Computed values

crystal	space group	theory	result	expt.
C8H4N2	P21/c	HSE06+D3	volume 11 Å³ per atom	volume = 11.77 Å³/atom (293 K, diffraction)
Al3GaN4	P3m1	DFT-HSE06	calculated band gap 4.7 eV	Al0.75Ga0.25N (alloy, wurtzite, P63mc): band gap = 5.25 eV (film, 300 K, deep-UV photoluminescence)